Compound; Symmetry; System; Method; Cell volume per atom [Å^3/atom]; measured
B8 BaO; -; under biaxial strain of -0.8% in the (112̄0) plane; PBEsol; 19.7; -
monoclinic InAl₂P₃; C2/m; 1 GPa; GFN1-xTB (tight binding); 23.4; -
4H hexagonal Ag; -; +1% uniaxial strain parallel to [112̄0]; LDA; 16.1; unstrained Ag (P63/mmc): volume = 18.04 Å³/atom (diffraction)
rhombohedral W₂GaC; R3̄m; -; r2SCAN-L; 13.2; -
Ca2LaInS4; Imma; Imma order with 46% unlike pairs; r2SCAN; 25.6; -
monoclinic C₂₀H₁₂N₄S₄; C2/c; 3 GPa; r2SCAN+D3(BJ); 9.4; C20H12N4S4 (C2/c) at ambient pressure: volume = 11.37 Å³/atom (293 K, diffraction)
tetragonal Li₈Hg; I4/mmm; -; PET-OMat-S (machine-learned potential); 18.7; -
lacunar spinel Nb₄GaS₈; -; 8 GPa; TM; 17.7; Nb4GaS8 (F-43m) at ambient pressure: volume = 19.15 Å³/atom (50 K, diffraction)
cubic YCdAl₄; F4̄3m; -; PBEsol; 19.5; -
rhombohedral TiV₂CrC₄; R3m; -; SevenNet-l3i5 (machine-learned potential); 9.1; -
tetragonal Ca₃Hf₂Se₇; I4/mmm; -; PET-OMat-S (machine-learned potential); 27.7; -
Sc2Ru4GaTl; P4/mmm; -; PBEsol; 15.6; -
rhombohedral KHfTe₂; R3m; -; r2SCAN; 31.2; -
orthorhombic Pd₅AuBi₄; Immm; 4 GPa; PET-OMat-S (machine-learned potential); 21.0; -
monoclinic ZnSb₂O₆; C2/m; 5 GPa; PBEsol; 11.7; ZnSb2O6 (P42/mnm) at ambient pressure: volume = 11.19 Å³/atom (diffraction)
tetragonal AuIn₃Sb₂Te₂; P4̄m2; -; PET-MAD-S 1.6 (machine-learned potential); 34.1; -